DFT results

YSc2Al2N5 (space group R3m) | DFT (r2SCAN) | density: 4.660 g/cm³ | mean distance to the nearest neighbour: 2.188 Å | lattice constant a: 3.126 Å | lattice constant c: 38.26 Å | mean distance from the Al site to its 6 nearest neighbours: 2.131 Å
3C-SiC | optB88-vdW (remark: without LO-TO splitting) | top optical phonon: 779 cm⁻¹ [expt.: highest zone-centre phonon 797.5 cm⁻¹ (3C (zinc blende), 292 K, FTIR reflectance)]
Sn5S7Se3 (space group P3m1) | PBE+D3(BJ) | volume: 23 Å³ per atom
SnF2 (space group Fm-3m, cubic), cell parameters taken from PbF2 | AM05 | calculated smallest direct gap: 3.487 eV
NaGa4 (space group I4/mmm, tetragonal) | DFT (PBE) | volume: 21 Å³ per atom [expt.: volume 20.17 Å³/atom (diffraction)]
SrZn2Sb2 (space group P-3m1, trigonal) | DFT (r2SCAN) | energy of formation: -0.6 eV per atom
PtCo3Ge2Si2 (space group Pm, monoclinic), at a pressure of 12 GPa | DFT (LDA) | volume: 12 Å³ per atom
Pb2Zn3S4Se (space group R3m, rhombohedral) | DFT (r2SCAN) | hole mass (harmonic mean over directions): 0.415 m_e
In2AuGaP4 (space group Pmm2, orthorhombic) | DFT (LDA) | density of states within about 0.2 eV of the Fermi level: 0.366 states/eV per atom
ilmenite CdSnO3, +1.6% axial strain in the [0001] direction | DFT (PBEsol) | energy relative to the unstrained cell: 1.174 meV/atom | uniaxial stress, positive in tension: 2.032 GPa
Ru | r2SCAN+D3(BJ) (remark: without LO-TO splitting) | top optical phonon: 265 cm⁻¹
Bi2Sb4Se2Te7 (space group Cm) | PBE+D3(BJ) | shortest distance from Sb to its first shell of neighbours: 2.802 Å | longest distance from Sb to its first shell of neighbours: 3.217 Å
Ga3PAs2 (space group Imm2, orthorhombic) | DFT (PBE) | lattice constant a: 4.004 Å | lattice constant b: 12.01 Å | lattice constant c: 5.663 Å | density: 4.756 g/cm³ | mean distance to the nearest neighbour: 2.421 Å
ZrPtGe2 (space group Pmn2_1, orthorhombic), +1.5% [010]/[100] shear strain | SCAN | calculated band gap: 0.0 eV
Ga3Al3AsP5 (space group P1, triclinic), +4.5% [100]/[001] shear strain | GFN1-xTB (tight binding) | energy relative to the unstrained cell: 6.489 meV/atom | shear stress: 2.143 GPa
ordered PbZr0.5Ti0.5O3 (space group P4/mmm, tetragonal) | PBE0 | calculated smallest direct gap: 4.017 eV